Simulation summary

Compound  Space group  System  experiment  Theory  Result
CrHfF6  I4/mmm  -  -  r²SCAN+U  calculated least direct gap 1.88 eV
YSbF8  P42/mmc  -  -  GGA-PBE  calculated least direct gap 3.98 eV
AgSH (silver hydrosulfide)  Ama2  -  -  HSE  calculated least direct gap 2.08 eV
K2SnF6 (potassium hexafluorostannate)  Fm-3m  NSP calculation  -  r²SCAN  calculated least direct gap 6.58 eV
TiBAsO6  C2  -  -  HSE  calculated least direct gap 4.63 eV; density 3.82 g/cm³; energy above competing phases 77 meV/atom
PbCu2SiS4  P3121  -  PbCu2SiS4 (α, trigonal): band gap = 1.69 eV  HSE  calculated least direct gap 2.49 eV; calculated band gap with spin-orbit coupling 1.43 eV
(SOCl2)(POCl3)  P1  -  -  r²SCAN+D4  calculated least direct gap 4.02 eV
Na2NiP2  Cmcm  -  -  HSE  calculated least direct gap 1.27 eV
ordered AsSe0.5S0.5  P1  -  -  rev-vdW-DF2  calculated least direct gap 0.80 eV
Sr2CaAlO4F  Fmmm  -  -  HSE  calculated least direct gap 6.47 eV; density 4.47 g/cm³; energy above competing phases 27 meV/atom
La2CuSbS5  Ima2  -  band gap = 2.06 eV  r²SCAN+rVV10  calculated least direct gap 1.82 eV
KIO4  I41/a  -  -  HSE  calculated least direct gap 4.22 eV
PbWO4 (lead tungstate)  I4_1/amd  -  PbWO4 (I41/a): optical gap = 3.8 eV (Urbach fit of room-temperature absorption edge)  HSE  calculated least direct gap 4.78 eV
Ta2O5 (tantalum pentoxide)  Pmmn  -  Ta2O5 (Amm2): band gap = 4.0 eV (powder, diffuse reflectance)  HSE  calculated least direct gap 4.52 eV
CaSiN2 (calcium silicon nitride)  P3_121  -  CaSiN2 (Pbca): optical gap = 4.5 eV (at an unstated temperature, by diffuse reflectance)  r²SCANh  calculated least direct gap 5.14 eV; density 3.29 g/cm³
LaY2GaO6  Cmc2_1  -  -  r²SCANh  calculated least direct gap 5.52 eV; density 5.72 g/cm³
MgCdFe4O8  F-43m  -  -  r²SCAN+U  calculated least direct gap 1.98 eV
monoclinic arsenic trisulfide  -  -  As2S3 (phase not stated): smallest direct gap = 2.9 eV (single crystal, 10 K, strong direct-transition edge, optical absorption)  HSE  calculated least direct gap 3.12 eV
Ba3Cu2S2F4  Cmmm  -  -  HSE  calculated least direct gap 2.38 eV
Ni2Co2O5  C2/m  -  -  r²SCAN+U  calculated least direct gap 0.81 eV
Li6Mg7Ge2As4  P3m1  -  -  HSE  calculated least direct gap 1.48 eV
CaPbF4  I41/amd  -  -  HSE  calculated least direct gap 6.30 eV
CuMnVO4  Cmcm  -  -  r²SCAN+U  calculated least direct gap 1.34 eV
BiZnO2I  P4mm  -  -  HSE  calculated least direct gap 3.34 eV